DFT results

formula, symmetry, case, theory, remark, result, observed
tritin tetroxide, No. 55, -, r2SCAN meta-GGA, doubtful: two programs disagree under PBEsol, a-axis lattice constant 7.696 Å, -
Zn4PbS2Se3, No. 160, -, DFT-LDA, -, reciprocal of the direction-averaged inverse hole effective mass 0.358 m0, -
Pb2CGe, No. 186, -, PET-MAD-S 1.6 (machine-learned potential), -, formation energy 1.0 eV atom⁻¹, -
SrTiSb, I4/mmm, "+1% biaxial strain in the (110) plane, other dimensions held", r2SCAN meta-GGA, -, calculated band-gap energy 0.0 eV, -
NiPt3Mn4, No. 123, -, r2SCAN meta-GGA, -, lowest q = 0 optical phonon frequency ν_opt (minus sign if imaginary) 62.73 cm-1, -
Al4Ga2P3Sb3, No. 115, -, DFT (PBEsol), -, atomic volume 24 Å3/atom, -
CsSrAlI6, P312, -, DFT (PBEsol), -, polycrystalline shear modulus in the Voigt-Reuss-Hill approximation 2.62 GPa; Young's modulus (Voigt–Reuss–Hill average) 7.17 GPa; elastic tensor component C11 16.80 GPa; elastic tensor component C12 11.69 GPa; elastic tensor component C13 7.01 GPa, -
zinc-blende indium nitride, -, (110)-plane biaxial strain: -1.5%, DFT (PBEsol), without LO-TO splitting, top zone-centre optical mode 468 cm-1, "InN (F-43m): highest zone-centre phonon = 457 cm⁻¹ (film, Raman scattering)"
Ta6NiPt, Pm-3, -, EAM (force field), -, polycrystalline shear modulus in the Voigt-Reuss-Hill approximation 42.60 GPa; Young's modulus (Voigt–Reuss–Hill average) 117.0 GPa; highest Γ-point phonon frequency of the simulation cell 225.7 cm-1; ΔE_mix vs. Pm-3n Ta3Pt and Pm-3n Ta3Ni 5.698 meV per atom; Hill-averaged Poisson ratio 0.374; vL (polycrystal) 3.635 km s⁻¹, -
Rb2Mg2H4ClF, I4/mmm, -, DFT (PBEsol), -, reciprocal of the direction-averaged inverse hole effective mass 0.605 m0; polycrystalline shear modulus in the Voigt-Reuss-Hill approximation 27.57 GPa; Young's modulus (Voigt–Reuss–Hill average) 67.36 GPa; highest Γ-point phonon frequency of the simulation cell 1074 cm-1; Hill-averaged Poisson ratio 0.222; vL (polycrystal) 5.134 km s⁻¹, -
RbCl2F, No. 123, -0.5% [100] uniaxial strain, r2SCAN meta-GGA, -, calculated band-gap energy 2.7 eV, -
MoGeSi, No. 65, -, rev-vdW-DF2, -, atomic volume 15 Å3/atom, -
Al2CaGe2O8, No. 147, -, DFT (PBEsol), -, bulk elastic modulus 96 GPa, -
Ir2CuGa, Fm-3m, -, DFT (PBEsol), -, formation energy -0.1 eV atom⁻¹, -
AgAuTa, No. 129, -, PET-OMat-S (machine-learned potential), -, lowest q = 0 optical phonon frequency ν_opt (minus sign if imaginary) 26.13 cm-1, -
KLa2NbO6, C2/m, -2% biaxial strain in the (001) plane, HSEsol, -, atomic volume 15 Å3/atom, -
SiGe, Fmmm, at 1 GPa, r2SCAN meta-GGA, without LO-TO splitting, top zone-centre optical mode 503 cm-1, "Si0.5Ge0.5 (diamond-type random alloy, Fd-3m): highest zone-centre phonon = 490 cm⁻¹ (film, 300 K, Raman scattering)"
CdRb2F2Br2, No. 139, lattice fixed to that of Rb2CdF2Cl2, r2SCAN meta-GGA, -, calculated band-gap energy 3.9 eV, -
ordered Cs0.25Rb0.75CN, No. 42, -, HSE06 hybrid DFT, -, calculated density 2.432 g/cm3; average nearest-neighbor distance 1.805 Å; a-axis lattice constant 9.196 Å; lattice parameter b 13.25 Å; c lattice constant 11.06 Å; mean interatomic distance between rubidium and its 8 nearest neighbouring atoms 3.244 Å, -
ZnAuTi2, No. 139, -, WC, doubtful: it includes the strain energy of another functional's geometry, formation energy -0.3 eV atom⁻¹, -
Nb2Pd3O8, No. 2, -, rVV10, doubtful: it includes the strain energy of another functional's geometry, formation energy -1.6 eV atom⁻¹, -
ordered BeSnP0.5As1.5, No. 5, -, DFT (PBEsol), -, formation energy -0.2 eV atom⁻¹, -
Ti2MoHfN4, No. 25, -, DFT (PBEsol), -, formation energy -1.5 eV atom⁻¹, -
Rh6TaV, No. 123, -, HSEsol, -, "near-Fermi-level density of states (DOS, window half-width ≈ 0.2 eV) 0.334 states/eV per atom", -